Simulation summary

crystal & symmetry & case & method & result & expt. \\
\hline
vacancy-ordered double perovskite rubidium hexabromostannate & Fm$\bar{3}$m & - & PBE & Poisson's ratio (Voigt–Reuss–Hill average) 0.279; aggregate compressional wave velocity V$_{P}$ 2.077 km s⁻¹; isotropic aggregate V$_{S}$ 1.150 km s⁻¹; Debye temperature derived from elastic moduli 114.2 K & - \\
zincblende SiGe & - & - & PBEsol & Poisson's ratio (Voigt–Reuss–Hill average) 0.220; theoretical Vickers hardness (H$_{v}$, empirical model) 8.498 GPa; aggregate compressional wave velocity V$_{P}$ 6.339 km s⁻¹; isotropic aggregate V$_{S}$ 3.800 km s⁻¹; Debye temperature derived from elastic moduli 450.4 K & - \\
zinc aluminate (ZnAl$_{2}$O$_{4}$) & Fd$\bar{3}$m & at the lattice parameters of ZnGa$_{2}$O$_{4}$ & PBEsol & Poisson's ratio (Voigt–Reuss–Hill average) 0.218; aggregate compressional wave velocity V$_{P}$ 7.852 km s⁻¹; isotropic aggregate V$_{S}$ 4.714 km s⁻¹; Debye temperature derived from elastic moduli 712.2 K & - \\
YPb3 & Pm-3m & - & PBEsol & Poisson's ratio (Voigt–Reuss–Hill average) 0.398; aggregate compressional wave velocity V$_{P}$ 2.623 km s⁻¹; isotropic aggregate V$_{S}$ 1.081 km s⁻¹; Debye temperature derived from elastic moduli 120.2 K & - \\
RuSi & P213 & on the lattice of CoSi & PBEsol & Poisson's ratio (Voigt–Reuss–Hill average) 0.336; aggregate compressional wave velocity V$_{P}$ 9.161 km s⁻¹; isotropic aggregate V$_{S}$ 4.557 km s⁻¹; Debye temperature derived from elastic moduli 694.2 K & - \\
cubic barium titanate & - & - & BLYP & Poisson's ratio (Voigt–Reuss–Hill average) 0.234; aggregate compressional wave velocity V$_{P}$ 7.038 km s⁻¹; isotropic aggregate V$_{S}$ 4.146 km s⁻¹; Debye temperature derived from elastic moduli 575.0 K & BaTiO3 (P4mm): Poisson's ratio 0.31 (polycrystal), longitudinal speed of sound 5.47 km/s (ceramic, poled, along poling axis), transverse speed of sound 2.9 km/s \\
diamond cubic Si & Fd-3m & - & WC & Poisson's ratio (Voigt–Reuss–Hill average) 0.231; theoretical Vickers hardness (H$_{v}$, empirical model) 8.937 GPa; aggregate compressional wave velocity V$_{P}$ 8.606 km s⁻¹; isotropic aggregate V$_{S}$ 5.092 km s⁻¹; Debye temperature derived from elastic moduli 614.3 K & Poisson's ratio 0.22 (298 K), Vickers hardness 12 GPa, longitudinal speed of sound 9.04 km/s, transverse speed of sound 5.84 km/s, Debye temperature 625 K (diamond, mean value) \\
Ga$_{3}$AlN$_{4}$ & Pm$\bar{3}$m & - & PBE & Poisson's ratio (Voigt–Reuss–Hill average) 0.218; aggregate compressional wave velocity V$_{P}$ 8.117 km s⁻¹; isotropic aggregate V$_{S}$ 4.872 km s⁻¹; Debye temperature derived from elastic moduli 759.3 K & - \\